DFT results

Calculations on orthorhombic Hf2TiAlC4 in Pmmm with r²SCAN+SOC yield a mean atomic volume of 11 Å3/atom.

With LDA, we obtain for Ta3V2 in I4/mmm a mean atomic volume of 15 Å3/atom.

With LAK, we obtain for ilmenite LiNbO3 a mean atomic volume of 12 Å3/atom. In the lab, it shows a volume of 11.26 Å³/atom (diffraction).

Calculations on tetragonal Cs2MgH4 in I4/mmm with MACE-MPA-0 (machine-learned potential) yield a mean atomic volume of 19 Å3/atom. As measured, Cs2MgH4 (Pnma) has a volume of 23.59 Å³/atom (diffraction).